{"formula": "Hf5Sc", "sg": "P-62m, No. 189", "xc": "DFT (PBEsol)", "atomic volume [Å³/atom]": 21.7}
{"formula": "zinc telluride", "measured": "volume 28.08 Å³/atom (diffraction)", "xc": "PBE+D4", "atomic volume [Å³/atom]": 28.2}
{"formula": "Zn2BVAs4", "sg": "I-4, No. 82", "xc": "PET-OMAD-S (machine-learned potential)", "atomic volume [Å³/atom]": 19.5}
{"formula": "ordered Ta0.5Nb0.5Te2Se2", "sg": "P2, No. 3", "xc": "DFT (PBEsol)", "atomic volume [Å³/atom]": 25.4}
{"formula": "alpha-cesium chloride", "sg": "Pm-3m, No. 221", "measured": "volume 34.84 Å³/atom (diffraction)", "xc": "PET-OMat-S (machine-learned potential)", "atomic volume [Å³/atom]": 37.3}
{"formula": "Cd3Se2S", "sg": "Imm2, No. 44", "xc": "PET-MAD-S 1.6 (machine-learned potential)", "atomic volume [Å³/atom]": 27.6}
{"formula": "BaSnGe2", "sg": "Cmcm", "xc": "PET-OMAD-S (machine-learned potential)", "atomic volume [Å³/atom]": 26.7}
{"formula": "HfSiO4", "sg": "P2/c", "measured": "HfSiO4 (I41/amd): volume 10.73 Å³/atom (diffraction)", "xc": "PET-OMat-S (machine-learned potential)", "atomic volume [Å³/atom]": 11.3}
{"formula": "ZnSnMg2O4", "sg": "P4/mmm, No. 123", "xc": "DFT (PBE)", "atomic volume [Å³/atom]": 12.0}
{"formula": "Pt2Co3Ni3", "sg": "C2/m", "xc": "MACE-MPA-0 (machine-learned potential)", "atomic volume [Å³/atom]": 12.4}
{"formula": "AlGa3N4", "sg": "Cm", "xc": "DFT (PBEsol)", "atomic volume [Å³/atom]": 11.1}
{"formula": "TiCrN2", "sg": "P4/mmm, No. 123", "xc": "SevenNet-0 (machine-learned potential)", "atomic volume [Å³/atom]": 9.3}
{"formula": "VWN2", "sg": "Imm2", "xc": "MACE-MPA-0 (machine-learned potential)", "atomic volume [Å³/atom]": 9.4}
{"formula": "α-tin", "sg": "Fd-3m, No. 227", "measured": "volume 34.19 Å³/atom (diffraction)", "xc": "GFN1-xTB (tight binding)", "atomic volume [Å³/atom]": 34.4}
{"formula": "Ca2TiSnO6", "sg": "P4/mmm", "xc": "r2SCAN meta-GGA", "atomic volume [Å³/atom]": 12.3}
{"formula": "W5Nb3", "sg": "Im-3m, No. 229", "xc": "DFT (PBE)", "atomic volume [Å³/atom]": 16.8}
{"formula": "PdTiSi2", "sg": "Pmc2_1, No. 26", "xc": "DFT (PBEsol)", "atomic volume [Å³/atom]": 14.5}
{"formula": "gallium antimonide", "xc": "DFT (PBE)", "atomic volume [Å³/atom]": 30.0}
{"formula": "B2 AlSc", "sg": "Pm-3m, No. 221", "xc": "PET-OMat-S (machine-learned potential)", "atomic volume [Å³/atom]": 19.3}
{"formula": "ordered Al0.5In0.5GaCuO4", "sg": "Pm, No. 6", "xc": "MACE-MPA-0 (machine-learned potential)", "atomic volume [Å³/atom]": 11.2}
{"formula": "nickel disilicide", "sg": "P-3m1, No. 164", "measured": "NiSi2 (Fm-3m): volume 13.17 Å³/atom (diffraction)", "xc": "DFT (PBEsol)", "atomic volume [Å³/atom]": 12.4}
{"formula": "tungsten triselenide", "sg": "P4/ncc, No. 130", "xc": "PBE+D3(BJ)", "atomic volume [Å³/atom]": 27.9}
{"formula": "CsCl-type ruthenium aluminide", "measured": "volume 13.39 Å³/atom (diffraction)", "xc": "MACE-MPA-0 (machine-learned potential)", "atomic volume [Å³/atom]": 13.6}
{"formula": "GeSi2N4", "sg": "Pm, No. 6", "xc": "DFT (PBEsol)", "atomic volume [Å³/atom]": 11.1}